First-principles data

At the DFT-HSE06 level, Ba<sub>3</sub>SSe<sub>2</sub> in C2/c, monoclinic (at the lattice parameters of Pb<sub>3</sub>SSe<sub>2</sub>) shows a theoretical E<sub>g</sub> of 2.3 eV.
According to DFT-r2SCAN, Ba2SrPbPt2O6 in Cm (-0.8% biaxial strain in the (010) plane) (remark: without LO-TO splitting) has a maximum zone-center phonon frequency (no LO-TO splitting) of 573 cm⁻¹.
At the DFT-r2SCAN level, F<sub>6</sub>PbPd in R-3, rhombohedral (biaxially strained by +2% in the (0001) plane) (remark: doubtful: two programs disagree under PBEsol) shows a lattice parameter a of 5.415 angstrom.
At the DFT-PBEsol level, Ag2SiSe3 in C2/c (remark: without LO-TO splitting) shows a maximum zone-center phonon frequency (no LO-TO splitting) of 413 cm⁻¹.
At the DFT-r2SCAN level, Ga4P2AsSb in I-4 shows a theoretical E<sub>g</sub> of 1.1 eV.
At the PET-OMat-S (machine-learned potential) level, HfTi2InB in P4/mmm (remark: without LO-TO splitting) shows a maximum zone-center phonon frequency (no LO-TO splitting) of 661 cm⁻¹.
According to DFT-r2SCAN, ZnSe (zinc monoselenide) in R3m, rhombohedral (remark: without LO-TO splitting) has a maximum zone-center phonon frequency (no LO-TO splitting) of 237 cm⁻¹. In the lab, ZnSe (zinc blende, F-43m) shows a highest zone-centre phonon of 205 cm⁻¹ (powder, 300 K, Raman scattering).
According to SevenNet-l3i5+D3(BJ) (machine-learned potential), AsAuS<sub>2</sub> in Pm, monoclinic (remark: doubtful: it relaxed to a cell whose proportions differ from the given one's by over 8%) has a ΔH<sub>f</sub> of 0.0 eV/atom.
At the BLYP level, bct indium metal (under uniaxial strain of +1% in the [001] direction) shows a theoretical E<sub>g</sub> of 0.0 eV. Experimentally, unstrained In (I4/mmm) has a band gap of 0 eV (a metal, no gap).
At the DFT-r2SCAN level, F<sub>6</sub>Li<sub>2</sub>MoNa in R-3, rhombohedral (+3% [0001] uniaxial strain, lateral dimensions fixed) shows a softest optical mode frequency at q = 0 (negative if unstable) of 106.5 cm⁻¹.
At the DFT-HSE06 level, Al<sub>2</sub>As<sub>6</sub>BGa<sub>3</sub> in P3m1, trigonal ((0001) plane strained biaxially by +1.6%, remaining dimensions unchanged) shows a theoretical smallest direct gap of 0.578 eV, a strain energy of 6.367 meV/atom and an average of the two in-plane principal stresses (tension taken as positive) of 2.877 GPa.
At the DFT (LDA) level, Z-phase TaCrN in P4/nmm shows a softest optical mode frequency at q = 0 (negative if unstable) of 107.9 cm⁻¹.